rhombohedral Bi2Se3 (space group R-3m), +1.6% biaxial strain in the (0001) plane by PBEsol+D3(BJ) → E$_{strained}$ − E$_{unstrained}$ 3.525 meV/atom, direction-averaged in-plane stress σ$_{ip}$ (positive for tension) 1.334 GPa
Co$_{3}$GeSnS$_{2}$ (space group #166), no spin by DFT (PBEsol) → atomic volume 14 Å³/atom
ordered TiSi$_{0.5}$Ge$_{0.5}$ (space group #12), -1% biaxial strain in the (001) plane by DFT (PBE) → atomic volume 15 Å³/atom
MnCoO3 (space group R-3) by SevenNet-0 (machine-learned potential) → atomic volume 10 Å³/atom
Ni (space group Fm-3m) by DFT (r2SCAN) → net magnetization 0.7 μB per atom; vs expt.: saturation moment per atom 0.616 μB (fcc, ground state, T = 0)
SbNbO$_{4}$ (space group #65) by DFT (PBEsol) → atomic volume 13 Å³/atom; vs expt.: SbNbO4 (Pna21): volume 13.47 Å³/atom (diffraction)
Ni2Au2In3Sn3 (space group P3m1), +1.6% biaxial strain in the (10-10) plane, other dimensions held by SevenNet-l3i5 (machine-learned potential) → E$_{strained}$ − E$_{unstrained}$ 5.261 meV/atom, direction-averaged in-plane stress σ$_{ip}$ (positive for tension) 2.333 GPa
ordered Zr$_{0.5}$Ti$_{0.5}$O$_{2}$ (space group #115), at 3 GPa by DFT (PBEsol) → calculated energy band gap 2.4 eV; vs expt.: Zr0.5Ti0.5O2 (alloy, Pbcn) at ambient pressure: band gap 3.65 eV (diffuse reflectance at room temperature)
CoFe$_{2}$Ni (space group #123) by MACE-MPA-0 (machine-learned potential) → bulk modulus K 156 GPa
rock-salt BaSe (space group Fm-3m), +2.4% biaxial strain in the (001) plane by rev-vdW-DF2 → lowest ω$_{opt}$(Γ) (< 0 if imaginary) 88.96 cm⁻¹
antifluorite Mg$_{2}$Sn (space group #225) by DFT (PBE) (remark: without LO-TO splitting) → highest-frequency Γ mode without LO–TO splitting 210 cm⁻¹; vs expt.: highest zone-centre phonon 221 cm⁻¹ (antifluorite, ceramic, 300 K, Raman spectroscopy)
ZrTaPtZn (space group #99) by DFT (PBEsol) → electronic density of states near the Fermi level (within about 0.2 eV) 0.917 states/eV per atom, ⟨v$_{F}$⟩ 3.800 10⁵ m/s